An atomically thin sheet of InGaSe₂ was studied in GGA-PBE, where its calculated bandgap equals 1.39 eV.
Mo₂SeS₃ (space group Cm, No. 8) was studied in PBE0@PBE, where its calculated bandgap equals 1.87 eV. In experiments on Mo2SeS3 (alloy, P63/mmc), the optical gap is 1.79 eV (1 layer, photoluminescence).
The (11-20) surface of NiAl2 (space group P-3m1) (7.0 Å film) was studied in GGA-PBEsol, where its calculated bandgap equals 0.00 eV.
A sheet of Sb2Se2Te (space group R3m) (3 layers) was studied in PBE0@PBE (remark: doubtful: the step to a band edge, which was taken from another method's bands, may not hold here), where its calculated bandgap equals 0.62 eV.
Zn₃Cd₂S₄Se (space group Cm, No. 8) was studied in mBJ, where its calculated bandgap equals 2.83 eV.
Within HSE06@PBE, an atomically thin sheet of WMoS₂Se₂ (space group Cm, No. 8) (5 monolayers) is found to have a calculated bandgap of 1.42 eV. Measurements on WMoS2Se2 (alloy, P63/mmc) find an optical gap of 1.74 eV (nanostructure, UV-Vis absorbance).
Within LDA, sphalerite (zinc sulfide) is found to have a calculated bandgap of 1.94 eV. In the lab, it shows a band gap of 3.6 eV (β, 0 K).
Within GGA-PBE, a (110)-oriented film of YSc₂N₃ (~9 Å thick ({100} of the parent cubic lattice)) (remark: doubtful: so small a gap may close between the k-points) is found to have a calculated bandgap of 0.02 eV.
Within r²SCAN+rVV10, an atomically thin sheet of Hf₂SSe₂Te is found to have a calculated bandgap of 0.46 eV.
The (001) surface plane of magnesium fluoride (MgF₂) (space group Pa3̄, No. 205) (d_slab = 10.0 Å) was studied in PBE0@PBE, where its calculated bandgap equals 8.44 eV. In the lab, bulk MgF2 (P42/mnm) shows a band gap of 12.2 eV.
A (11-20) film of AgAl (about 9 Å thick, with In for the outermost Al) was studied in PBE+D3(BJ), where its calculated bandgap equals 0.00 eV.
Within RPBE+D3, a (112̄0)-oriented MgZnSSe surface (space group P3m1, No. 156) (d_slab = 4.0 Å) is found to have a calculated bandgap of 3.18 eV.
a (0001)-oriented beta-silicon nitride surface (d_slab = 7.3 Å) was studied in PBE0@PBE, where its calculated bandgap equals 4.00 eV. Measurements on bulk Si3N4 (amorphous) find a band gap of 5.0 eV (stoichiometric).
Within PBE+D3(BJ), Zn₃Si₂GeP₆ (space group P31m, No. 157) is found to have a calculated bandgap of 0.00 eV.
Within LDA, Ta₃NbO₁₀ (space group Cm, No. 8) is found to have a calculated bandgap of 1.72 eV.
Within LDA, an atomically thin sheet of CuScAsCl (space group R3m, No. 160) (2 monolayers) is found to have a calculated bandgap of 0.00 eV.
germanium (Ge) was studied in r²SCAN+rVV10, where its calculated bandgap equals 0.44 eV.
Within GGA-PBE, Pt8GeSi3 (space group Pm) is found to have a calculated bandgap of 0.00 eV.
a (110)-oriented zinc-blende cadmium oxide surface (d_slab = 5.4 Å) was studied in HSE06+D3(BJ), where its calculated bandgap equals 1.92 eV. In experiments on CdO (Fm-3m), the optical gap is 2.29 eV (polycrystal, direct, Burstein-shifted, electron concentration 0.9 to 1.6e20 cm-3, photocurrent quantum yield spectra).
Within HSE, Ga₂Al₃As₂P₃ (space group Cm, No. 8) is found to have a calculated bandgap of 2.09 eV.
An atomically thin sheet of 3R-MoSSe (space group R3m, No. 160) (2 monolayers) was studied in MS2, where its calculated bandgap equals 0.81 eV. Experimentally, MoSSe (P3m1) has a band gap of 1.96 eV (film, 1 layer, 13 K, scanning tunnelling spectroscopy).
Within PBE+D3(BJ), W2Mo2S2Te5Se (space group Pm) is found to have a calculated bandgap of 0.62 eV.
Within PBE0@PBE, CdSnI₃Br (space group Cm, No. 8) is found to have a calculated bandgap of 3.05 eV.
Within LDA, an atomically thin sheet of SnSb₂Te₄ (space group R3̄m, No. 166) (1 monolayer) is found to have a calculated bandgap of 0.65 eV.